According to GGA-PBEsol, cadmium replacing gallium (site 3 of 5) in AlAs₄Ga₅Sb₂ (P1) (on 1 of 10 sublattice sites) (remark: doubtful) has a substitutional energy of 0.9 eV.

According to PET-MAD-S 1.6 (machine-learned potential), AsIn₃PSb (Imm2) has a formation enthalpy of -0.3 eV per atom.

In experiments on MoS2 (R3m), the volume is 17.61 Å³/atom (diffraction). According to PBE+D3(BJ), 3R-MoS₂ (R3m) has a volume per atom of 17 Å3/atom.

According to MACE-MPA-0 (machine-learned potential), a (110)-oriented GaNb₂Rh surface (Pmmm) (slab thickness = 9.3 Å) has a γ_surf of 1.8 J m-2.